Simulation summary

[PBEsol] HfZr3N4 in Pm-3m: ΔH_f = -1.96 eV/atom
[RPBE] NbTaMo in I4mm: ΔH_f = -0.12 eV/atom
[PBEsol] rock-salt LaS in Fm-3m: ΔH_f = -2.25 eV/atom [expt.: formation enthalpy = -472.4 kJ/mol (cubic, 298 K)]
[r2SCAN] WGeV in I4mm: ΔH_f = -0.02 eV/atom
[PET-OMAD-S (machine-learned potential)] Ta2CuAl5 in P4/mmm: ΔH_f = -0.22 eV/atom
[PET-MAD-S 1.6 (machine-learned potential)] TaTiC2 in P4/mmm: ΔH_f = -0.95 eV/atom
[r2SCAN] LaPb3 in Pm-3m: ΔH_f = -0.57 eV/atom [expt.: formation enthalpy = -229.3 kJ/mol (300 K, direct isoperibol calorimetry)]
[PBE] ZnSiN2 in R3m (remark: doubtful: it includes the strain energy of another functional's geometry): ΔH_f = -0.41 eV/atom